First-principles data

| Formula | Space group | System | Theory | Result | experiment |
|---|---|---|---|---|---|
| FrPtTlSb2 | Cmcm, no. 63 | - | r2SCAN | theoretical min. direct gap 0.89 eV | - |
| La5CuTi2O7S5 | Pmm2 | - | r2SCAN | density ρ 5.19 g/cc; formation energy with respect to competing phases 157 meV per atom; cohesive energy per atom 6.22 eV/atom; total DOS at the Fermi energy 0.26 per eV per atom | - |
| Cd3BeTe4 | Pmn21 | - | AMSET (on r²SCAN's bands) | μe in the photovoltaic cell 405.9 cm²/Vs; hole mobility in the cell 47.3 cm²/Vs | - |
| Hf10MnSb5 | I422 | - | r2SCAN | bulk modulus B0 125 GPa | - |
| ScVN2 | R-3m | - | PBEsol+DMFT at 600 K, paramagnetic | DMFT quasiparticle mass enhancement m*/mb 1.72; Sommerfeld constant per formula unit calculated within DMFT 8.2 mJ/(mol K²); maximum DMFT instantaneous local moment √⟨m_z²⟩ 1.82 μB; max. long-lived local moment mz (DMFT, PM phase) 0.61 μB; paramagnetic DMFT band gap 0.0 eV | - |
| Ba2Ca3O5 | R-3m | - | r2SCAN | ΔEf -2.94 eV/atom | - |
| CoAlCrBSe6 | C2/m | - | r²SCAN+rVV10 | ΔEf -0.53 eV/atom | - |
| Sc2Re | Pm, no. 6 | - | r2SCAN | ΔEf -0.14 eV/atom | - |
| MgMoO | Ima2, no. 46 | - | r2SCAN | cell volume per atom 13.6 Å3/atom | - |
| YAuF6 | P4/mnc, no. 128 | - | PET-MAD, harmonic, on a structure that the potential relaxed and DFT didn't | lowest Γ-point optical phonon frequency from a machine-learned potential (negative if imaginary) 38 1/cm; ML-potential frequency of the top Gamma-point phonon excluding the LO shift 631 1/cm; minimum phonon frequency over cell-doubling q-points with a machine-learned interatomic potential (negative values denote imaginary frequencies) 21 1/cm; frequency of the most unstable phonon mode with a machine-learned interatomic potential (negative, or 0 if all modes are stable) 0 1/cm; maximum phonon frequency (machine-learning potential) 631 1/cm; mean phonon frequency ⟨ω⟩ (MLIP) 262 1/cm | - |
| Ca3Fe3As5P | P-1, no. 2 | - | r2SCAN | cell volume per atom 19.8 Å3/atom | - |
| CrMnFeC | Pna2_1, no. 33 | (210) surface | r2SCAN | electron work function 4.40 eV | - |
| BiRhRuO6 | C2, no. 5 | - | r²SCAN+rVV10 | cell volume per atom 11.6 Å3/atom | - |
| Ag4CoS3 | I4/mmm, no. 139 | - | r²SCAN+rVV10 | cell volume per atom 16.6 Å3/atom | - |
| SrPtS3 | Pnma | - | r2SCAN | density ρ 6.08 g/cc; formation energy with respect to competing phases 47 meV per atom; cohesive energy per atom 4.48 eV/atom | - |
| MnV2O5 | C2/c | - | r²SCAN+U | density ρ 3.97 g/cc; formation energy with respect to competing phases 32 meV per atom | - |
| Mo2CoSn | Pnma, no. 62 | - | r2SCAN | cell volume per atom 16.2 Å3/atom | - |
| AlTiSe3 | P2_1/m, no. 11 | - | HSE06+D3 | theoretical band gap Eg 0.79 eV | - |
| TaWO4 | I4_1md, no. 109 | - | r2SCAN | G-modulus 116 GPa; Young modulus 308 GPa | - |
| BiGeNbSe6 | C2/c, no. 15 | - | r²SCAN+rVV10 | density ρ 5.77 g/cc; formation energy with respect to competing phases 56 meV per atom; cohesive energy per atom 3.80 eV/atom | - |
| Cu3SnO5 | Cmcm, no. 63 | - | the learned potential PET-MAD, at its own relaxed structure and not DFT's | mean atomic volume of the MLFF-optimized structure 10.40 Å3/atom; formation energy ΔEf with structures relaxed and evaluated by a machine-learned interatomic potential -0.840 eV/atom; machine-learned force field energy above the hull of competing phases at MLFF-optimised geometries 259 meV per atom | - |
| KMgSb | P4/nmm, no. 129 | light: 520, lifetime: 1, gap: HSE06, bands: semilocal | a photovoltaic cell's simulation (drift-diffusion, with HSE06's gap and AMSET on r²SCAN's bands) | laser power converter efficiency at a wavelength of 520 nm 39.8 %; PV cell open circuit voltage under laser light (λ = 520 nm) 1.23 V; short-circuit current per unit incident power under 520 nm laser illumination 391 mA/W; FF under 520 nm laser irradiation 83 % | - |
| CoRu3 | R-3m, no. 166 | - | r2SCAN | cell volume per atom 13.0 Å3/atom | - |
| Ba4Ni5Si4O20 | C2/m, no. 12 | - | r²SCAN+U | net magnetization 0.00 μB per atom | - |
| K2LiRhH6 | Fm-3m, no. 225 | - | HSE06 | theoretical band gap Eg 3.89 eV | - |
| AuAlWO6 | P222, no. 16 | - | r2SCAN | ΔEf -1.92 eV/atom | - |
| Ag5GeVO7 | P21 | - | r2SCAN | ΔEf -1.07 eV/atom | - |
| TiTc | Pm-3m | - | r2SCAN | cell volume per atom 14.8 Å3/atom | volume 15.04 Å³/atom (diffraction) |
| PtSe | P4_2/mmc, no. 131 | non-spin-polarized | r²SCAN+rVV10 | ΔEf -0.33 eV/atom | - |
| PdGeAs2 | Pmc2_1, no. 26 | - | r²SCAN+rVV10 | net magnetization 0.00 μB per atom | - |
| D022 TaPt3 | I4/mmm | (116) surface | r2SCAN | electron work function 4.80 eV | - |
| MgSc2TaS6 | P-1, no. 2 | - | r²SCAN+rVV10 | cell volume per atom 20.2 Å3/atom | - |